First-principles data

At the r2SCAN level, La$_3$N$_6$Ta$_2$ (space group I4/mmm) shows a formation energy of -1.64 eV/atom.
At the the study of adsorption in the RPA (on RPBE's orbitals and structures) level, the (100) Ge$_2$Pd$_7$Tl surface (space group C2/m) (sites: 2) shows an energy of H on one atom less that at its best other site, in the RPA of 0.28 eV and an energy of CO on one atom less that at its best other site, in the RPA of 0.07 eV.
According to G0W0@r²SCAN (with r²SCAN's spin-orbit coupling added), S$_3$SbSc (space group P2$_1$/m) has a calculated excess of the least direct gap over the band gap by G0W0 with spin-orbit coupling of 0.38 eV.
According to the study of adsorption in BEEF-vdW (on RPBE's structures), the (10$\bar{1}$1) hexagonal magnesium diboride surface has a spread of the adsorption energy of H over BEEF-vdW's ensemble of 0.08 eV.
According to HSE06, tetragonal BeCdSi₂P₄ (space group I4̄, #82) has a complexity factor of the holes in HSE06 of 1.5, a hole mass in HSE06, in the lightest direction of 0.52 mₑ, a hole mass in HSE06, in the heaviest direction of 0.52 mₑ, a least vertical distance from the holes' band to the next, near its edge, in HSE06 of 0.05 eV, an assured complexity factor of the holes in HSE06 of 1.5 and an assured density-of-states mass of the holes in HSE06 of 0.68 mₑ.
According to r²SCAN+rVV10, the (130) surface of BaCuScTe3 (space group Cmcm) has a surface energy of 0.49 J/m2.
According to r2SCAN, NiV$_3$Zr$_2$ (space group P6$_3$/mmc) has a volume of 15.9 Å³/atom.
According to r2SCAN, Bi$_2$Sn$_2$Te$_5$ (space group P$\bar{3}$m1) has an electronic permittivity by r2SCAN of 33.20.
At the r2SCAN level, the (010) P$_3$S$_4$Y$_8$ surface (space group C2/m) (remark: on the Y4PS2 side of (010), next to Y) shows a barrier to splitting adsorbed NH3 in r2SCAN of 0.81 eV, an energy of NH3's fragments side by side in r2SCAN of -2.33 eV and a transition-state energy for splitting NH3 in r2SCAN of -0.104 eV.
At the r²SCAN+rVV10 level, La$_2$OSc$_2$ (space group P4/mmm) shows a magnetic moment of 0.00 μB/atom.
At the r2SCAN level, the (11$\bar{2}$4) AcAlCa surface (space group P6$_3$/mmc) shows a surface energy of 0.87 J/m2.
At the r²SCAN, from the Fermi surface level, Ir$_2$NiU (space group P4/mmm) shows a mean plasma frequency of 3.20 eV.
At the PBEsol level, Zr2BS (space group P63/mmc) shows a shear modulus of 108 GPa and a Young's modulus of 262 GPa.
According to r2SCAN, Ag$_3$Ca$_2$Ga (space group Cm) has a magnetic moment of 0.00 μB/atom.
At the r²SCAN+rVV10 level, rocksalt gallium telluride (space group Fm$\bar{3}$m) shows a bulk modulus of 57 GPa. As measured, GaTe (C2/m) has a bulk modulus of 30 GPa (lattice constants under pressure).
At the HSE06 level, Bi$_2$Ca$_2$SSr$_2$ (space group I4/mmm) shows a calculated least direct gap of 1.26 eV and a calculated band gap with spin-orbit coupling of 0.76 eV.